Simulation summary

According to PBE+D3(BJ), ice VIII (H2O) (No. 141) (-1% biaxial strain parallel to (001)) (remark: without LO-TO splitting) has a highest-frequency Γ mode without LO–TO splitting of 3442 cm⁻¹. As measured, unstrained H2O (I41/amd) has a highest zone-centre phonon of 3477 cm⁻¹ (powder, 100 K, Raman scattering).
At the MACE-MPA-0 (machine-learned potential) level, ordered GaAs0.8Sb0.2 (No. 8) (remark: without LO-TO splitting) shows a highest-frequency Γ mode without LO–TO splitting of 243 cm⁻¹.
According to DFT-PBEsol, Ni3Sn2Bi2 (Cm) (-1% biaxial strain in the (010) plane) (remark: doubtful: the k-mesh, or the interpolation on it, may be too coarse) has an electronic DOS in a window of about ±0.2 eV centered on the Fermi energy of 0.430 states/eV per atom.
According to DFT-r2SCAN, Sn2CdPb3S6 (No. 65) has a lattice parameter along the a axis of 5.876 angstrom, a length of lattice vector b of 17.41 angstrom, a cell length c of 5.874 angstrom, a ρ of 6.432 g cm⁻³ and an average nearest-neighbor distance ⟨d_NN⟩ of 2.810 angstrom.
According to DFT-r2SCAN, Al2NP (No. 160) (uniaxial strain ε = +0.5% along [1-100]) has an average volume per atom of 15.0 Å^3/atom.
At the SevenNet-l3i5 (machine-learned potential) level, PbSrF4 (No. 166) shows a bulk elastic modulus of 66 GPa.
At the DFT-PBEsol level, AgNi3Li3O8 (No. 166) (pressurized to 5 GPa) shows a volume strain ε_V of -4.777 %.
According to DFT (LDA), CdGe2SnTe5 (No. 156) (remark: doubtful: it includes the strain energy of another functional's geometry) has an enthalpy of formation of -0.12 eV/atom.
At the DFT (LDA) level, Na3SbS4 (I-43m) (+4.5% shear strain between [001] and [110]) shows a calculated minimum vertical band gap of 1.646 eV.
According to DFT-PBE, Cu3Co5 (No. 187) has an electronic DOS in a window of about ±0.2 eV centered on the Fermi energy of 0.816 states/eV per atom, a spin polarisation near the Fermi level of -60.00 % and a largest single-site spin moment (m_max) of 1.727 μ_B.
According to HSE06@PBE, a freestanding sheet of ordered Bi2Se0.5Te2.5 (uniaxial strain of +1.2% in the sheet plane, transverse to the shortest primitive vector) has a calculated bandgap energy of 1.19 eV.
According to DFT-r2SCAN, ScGaCu2O4 (No. 164) has a shear modulus (VRH average) of 54.18 GPa, a VRH Young's modulus of 145.9 GPa, a second-order elastic constant C11 of 227.3 GPa, a second-order elastic constant C12 of 84.97 GPa and a second-order elastic constant C13 of 107.4 GPa.